DFT results

GGA-PBE run on Cd2HgSSe2 (space group I-4m2) finished: elastic tensor component C44 = 22.14 GPa, isotropic Poisson ratio (VRH) = 0.353, polycrystalline P-wave velocity = 3.358 km s⁻¹, isotropic aggregate VS = 1.600 km s⁻¹, Debye temperature from elastic wave velocities = 174.9 K
PET-OMat-S (machine-learned potential) run on SnSi₆C₇ (space group #160) (remark: without LO-TO splitting) finished: highest-frequency Γ mode without LO–TO splitting = 899 cm-1
WC run on LaAlSi (space group #109), +1% biaxial strain in the (001) plane finished: calculated energy band gap = 0.0 eV
GGA-PBEsol run on Ga₃NPAs (space group #156) finished: volume per atom = 18 Å³/atom
MACE-MPA-0 (machine-learned potential) run on niobium subcarbide (space group #164), +2.4% biaxial strain in the (0001) plane finished: lowest zone-centre optic mode frequency (negative when imaginary) = 146.6 cm-1
GGA-PBE run on CoPd (space group #12) finished: electronic DOS in a window of about ±0.2 eV centered on the Fermi energy = 1.176 states/eV per atom, mean magnitude of the group velocity on the Fermi surface = 2.657 10⁵ m/s, spin polarization ratio near the Fermi energy = -78.06 %, maximum local spin moment = 1.968 Bohr magnetons; vs lab value: Co0.5Pd0.5 (alloy, Fm-3m): ordered moment = 1.97 μB (for Co, magnetic diffuse neutron scattering)
LAK run on lead(II) selenide, sheet, +1.2% biaxial strain in its plane finished: calculated energy band gap = 1.9 eV
r²SCAN run on beta-cuprous aluminate (remark: doubtful: it includes the strain energy of another functional's geometry) finished: formation energy per atom = -2.1 eV per atom
GGA-PBE run on Sn₂GeSiO₈ (space group #35) finished: electron band mass = 0.19 m₀
MACE-MPA-0 (machine-learned potential) run on Ga₃AsBi₂ (space group #44) finished: volume per atom = 30 Å³/atom
MEAM (force field) run on Fe₂Co₃Ni₃ (space group #47) finished: Voigt–Reuss–Hill shear modulus = 91.37 GPa, Young's modulus (Voigt–Reuss–Hill average) = 238.8 GPa
GGA-PBEsol run on RbOs₂O₆ (space group #227), +3% biaxial strain in the (001) plane finished: volume per atom = 15 Å³/atom; vs lab value: unstrained RbOs2O6 (Fd-3m): volume = 14.37 Å³/atom (300 K, diffraction)
GGA-PBE run on aluminium sulfide (space group #167), +3% biaxial strain in the (0001) plane finished: εzz (z normal to the (0001) plane) = -1.682 %
LDA run on SrCu₂O₂ (space group #141), +3% biaxial strain in the (001) plane finished: calculated energy band gap = 1.8 eV; vs lab value: unstrained SrCu2O2 (I41/amd): band gap = 3.3 eV
PET-OMat-S (machine-learned potential) run on NbWMo (space group Fmm2), +3.6% biaxial strain in the (001) plane finished: volume per atom = 17 Å³/atom
Stillinger-Weber (force field) run on Zn₂Cd₂SeTe₃ (space group #160), -3.6% biaxial strain in the (0001) plane finished: volume per atom = 28 Å³/atom
PET-OMAD-S (machine-learned potential) run on ZrSi₅N₈ (space group #82) (remark: doubtful: the cell is unstable against strain in DFT) finished: elastic tensor component C11 = 246.9 GPa, elastic tensor component C12 = 278.6 GPa, elastic tensor component C13 = 180.3 GPa, elastic tensor component C33 = 261.1 GPa, elastic tensor component C44 = 111.1 GPa
revPBE run on Cs (space group Im-3m) finished: electronic DOS in a window of about ±0.2 eV centered on the Fermi energy = 1.280 states/eV per atom, mean magnitude of the group velocity on the Fermi surface = 5.312 10⁵ m/s
PET-OMat-S (machine-learned potential) run on Cs₃CuF₅ (space group #127), +3% uniaxial strain along [110] finished: E(ε) − E(0) = 1.592 meV per atom, tension-positive uniaxial stress = 0.697 GPa
GGA-PBEsol run on Cd₂OSe (space group #166) finished: ρ = 7.645 g/cm³, average nearest-neighbor distance ⟨dNN⟩ = 2.522 Å, a = 3.656 Å, cell length c = 18.00 Å, ⟨dNN⟩ (Cd site, 3-fold coordination) = 2.445 Å
GGA-PBE run on SrFe₂P₂ (space group #139), at 2.5 GPa finished: electronic DOS in a window of about ±0.2 eV centered on the Fermi energy = 0.458 states/eV per atom
GGA-PBE run on rutile hafnia finished: ρ = 9.122 g/cm³, average nearest-neighbor distance ⟨dNN⟩ = 2.100 Å, a = 4.870 Å, cell length c = 3.232 Å, ⟨dNN⟩ (Hf site, 6-fold coordination) = 2.101 Å; vs lab value: HfO2 (phase not stated): density = 10.108 g/cm³ (X-ray diffraction)
r²SCAN run on B2 AlNi (remark: without LO-TO splitting) finished: highest-frequency Γ mode without LO–TO splitting = 311 cm-1
SevenNet-l3i5 (machine-learned potential) run on HfSeO₅ (space group #62) finished: volume per atom = 18 Å³/atom
GGA-PBEsol run on Ti₂SnSiO₈ (space group #47), at 8 GPa finished: electron band mass = 0.83 m₀
MACE-MPA-0 (machine-learned potential) run on D022 vanadium trialuminide finished: elastic tensor component C44 = 100.3 GPa, isotropic Poisson ratio (VRH) = 0.229, polycrystalline P-wave velocity = 7.707 km s⁻¹, isotropic aggregate VS = 4.568 km s⁻¹, Debye temperature from elastic wave velocities = 621.6 K
WC run on ScMg₂Se₃F (space group #187), +3% biaxial strain in the (0001) plane finished: calculated minimum direct energy gap = 1.496 eV
RPBE run on zirconium titanate (space group #115), at 4 GPa (remark: doubtful) finished: hole effective mass mh* harmonically averaged over directions = 1.173 m₀
mBJ run on Sn₂SSe₃ (space group #156), -2.25% biaxial strain in the (0001) plane (remark: doubtful) finished: hole effective mass mh* harmonically averaged over directions = 0.603 m₀
rev-vdW-DF2 run on GST124 (space group #160), +3% biaxial strain in the (0001) plane, other dimensions held finished: average nearest-neighbor distance ⟨dNN⟩ = 3.031 Å, shortest Sb–X distance (X in the first shell) = 3.050 Å, largest Sb–ligand distance in the first coordination shell = 3.248 Å
GGA-PBEsol run on CuTaS₃ (space group #62), -2.25% uniaxial strain along [001] finished: a = 9.482 Å, lattice parameter b = 3.472 Å, cell length c = 11.43 Å, ρ = 6.016 g/cm³, average nearest-neighbor distance ⟨dNN⟩ = 2.263 Å, shortest S–X distance (X in the first shell) = 2.247 Å; vs lab value: CuTaS3 (Pnma): a = 9.49, b = 3.53, c = 11.82 Å (diffraction, on the paper's own axes)
MACE-MPA-0 (machine-learned potential) run on NaHP₂O₆ (space group #155) finished: lowest zone-centre optic mode frequency (negative when imaginary) = -1101 cm-1